crystal  symmetry  method  ΔH<sub>f</sub> [eV/atom]  lab value
half-Heusler LaPdBi  -  r2SCAN meta-GGA  -1.10  -
B<sub>6</sub>P  No. 166  r2SCAN+rVV10  -0.33  formation enthalpy -129.7 kJ/mol (298 K, from white phosphorus; uncertainty up to 25 kcal/mol; assumed Debye temperature used, vapour equilibrium)
hafnium chloride HfCl  No. 166  r2SCAN+rVV10  -1.53  -
sodium aluminum selenide NaAlSe<sub>2</sub>  No. 140  r2SCAN meta-GGA  -1.21  -
CeCu2O3  P63cm  r2SCAN meta-GGA  -1.96  -
scandium titanium vanadium germanide ScTiV<sub>2</sub>Ge<sub>2</sub>  No. 99  r2SCAN meta-GGA  -0.63  -
rubidium potassium niobium oxide Rb<sub>6</sub>K<sub>2</sub>Nb<sub>2</sub>O<sub>9</sub>  No. 2  DFT-LDA  -2.21  -
lithium erbium oxide LiErO<sub>2</sub>  No. 141  r2SCAN meta-GGA  -3.22  -
lithium magnesium indium fluoride LiMgInF<sub>6</sub>  No. 149  r2SCAN meta-GGA  -3.19  -
rubidium copper silicide RbCu<sub>2</sub>Si  No. 194  r2SCAN meta-GGA  -0.06  -
orthorhombic FeTe<sub>2</sub>  -  r2SCAN+rVV10  -0.10  formation enthalpy -17.2 kcal/mol, or -0.249 eV/atom (298 K)
boehmite (AlO(OH))  No. 36  r2SCAN meta-GGA  -2.49  formation enthalpy -995.3 kJ/mol (powder, high-temperature oxide-melt calorimetry)
Na-Lu-Au compound Na<sub>2</sub>Lu<sub>8</sub>Au<sub>9</sub>  No. 139  r2SCAN+rVV10  -0.80  -
lithium barium cobalt germanide LiBaCoGe  No. 11  DFT (PBE)  -0.26  -
barium bismuth indium selenide Ba<sub>2</sub>BiInSe<sub>5</sub>  No. 36  r2SCAN+rVV10  -1.45  -
Co-Ni-Ga compound CoNi<sub>2</sub>Ga<sub>3</sub>  No. 164  r2SCAN meta-GGA  -0.30  -